orthorhombic cesium rubidium palladium selenide CsRbPdSe2 [Imm2] by r²SCAN+SOC (remark: doubtful: it includes the strain energy of another functional's geometry) → energy relative to the C2/m order with 71% unlike pairs 0.886 meV/atom
BaGe2As2 [P42mc], +4.5% shear strain between [001] and [100] by HSE06 → calculated band gap 0.72 eV
trigonal Al3P2As [P3m1] by PET-MAD-S 1.6 (machine-learned potential) → bulk modulus 75 GPa
alpha-cristobalite germanium dioxide [P4_12_12], +2% uniaxial strain along [100] by r2SCAN → energy relative to the unstrained cell 0.483 meV/atom, uniaxial stress, positive in tension 0.905 GPa
monoclinic manganese vanadium boride MnVB6 [Cm] by SOGGA → magnetic moment 0.09 μB per atom
Pt2Ni3CoAl6 [Amm2] by r2SCAN → density 8.644 g/cm³, mean distance to the nearest neighbour 2.506 Å, lattice constant a 2.951 Å, lattice constant b 5.809 Å, lattice constant c 17.64 Å, mean distance from the Co site to its 14 nearest neighbours 2.673 Å
triclinic C17H22B10 [P-1] by rVV10 (remark: without LO-TO splitting) → highest zone-center phonon 3138 cm⁻¹
cubic intermetallic Nb6CoPt [Pm-3] by HSE06 → magnetic moment 0.12 μB per atom
rhombohedral In3BP4 [R-3m], at 6 GPa by SOGGA → density of states within about 0.2 eV of the Fermi level 0.325 states/eV per atom
AuH4WNTe4 [I-4] by rev-vdW-DF2 → hole mass (harmonic mean over directions) 0.817 m_e
trigonal palladium gold antimonide PdAuSb2 [P-3m1], at 2 GPa by HSE06 → density of states within about 0.2 eV of the Fermi level 0.318 states/eV per atom, mean Fermi velocity 9.157 10⁵ m/s
hexagonal Ti6Ge2Pt [P-62m] by PBEsol → density of states within about 0.2 eV of the Fermi level 0.936 states/eV per atom, shear modulus (Hill average) 68.06 GPa, Young's modulus (Hill average) 177.0 GPa, elastic constant C11 246.6 GPa, elastic constant C12 101.8 GPa, elastic constant C13 119.6 GPa
orthorhombic zinc vanadium aluminum oxide ZnVAlO4 [Imma], no spin by BEEF-vdW → calculated band gap 0.00 eV
tetragonal dicalcium silicate (Ca2SiO4) [I4/mmm], at 16 GPa by PET-MAD-S 1.6 (machine-learned potential) → volume 9.8 Å³ per atom; vs measured: Ca2SiO4 (P21/c) at ambient pressure: volume 12.38 Å³/atom (diffraction)
NiAs-type MgTe [P63/mmc], +1% uniaxial strain along [1-100], other dimensions held by PBEsol → hole mass (harmonic mean over directions) 0.286 m_e, energy relative to the unstrained cell 0.627 meV/atom, uniaxial stress, positive in tension 0.796 GPa
monoclinic BiBr2I [C2/m] by HSE06+D3 → density 5.112 g/cm³, mean distance to the nearest neighbour 2.918 Å, lattice constant a 7.241 Å, lattice constant b 13.06 Å, lattice constant c 7.121 Å, β of the conventional cell 107.0 °
triclinic CsB3S5 [P1] by HSE06 → lattice constant a 5.487 Å, lattice constant b 6.073 Å, lattice constant c 7.149 Å, density 2.488 g/cm³, mean distance to the nearest neighbour 2.008 Å, shortest distance from Cs to its first shell of neighbours 3.562 Å
tetragonal BaLuTe2Cl [P4/mmm] by PBEsol → formation energy -1.67 eV per atom
tetragonal intermetallic ZrVCu2Ga4 [P4mm] by PBEsol+DMFT → calculated band gap 0.00 eV
hexagonal manganese cobalt germanide MnCoGe [P6_3/mmc] by WC → density of states within about 0.2 eV of the Fermi level 0.801 states/eV per atom, spin polarisation near the Fermi level -12.14 %, largest spin moment on one atom 2.422 μB; vs measured: ordered moment 2.4 μB (hexagonal Ni2In-type, for Mn, NMR)
Nd2O3 [P-3m1] by MACE-MPA-0 (machine-learned potential) → volume 15.6 Å³ per atom; vs measured: Nd2O3 (P321): volume 15.35 Å³/atom (diffraction)
trigonal ordered Hg0.375Zn0.625S0.75Te0.25 [P3m1], +1% uniaxial strain along [0001] by LDA → calculated band gap 0.00 eV
Au2SnSb [P4/mmm], +1.6% uniaxial strain along [110], other dimensions held by HSE06 → density of states within about 0.2 eV of the Fermi level 0.392 states/eV per atom, mean Fermi velocity 12.48 10⁵ m/s
CsCl-type RhIn [Pm-3m], +1.5% biaxial strain in the (001) plane by SG4 → density of states within about 0.2 eV of the Fermi level 0.523 states/eV per atom, mean Fermi velocity 4.150 10⁵ m/s, energy relative to the unstrained cell 0.866 meV/atom, mean in-plane stress, positive in tension 1.849 GPa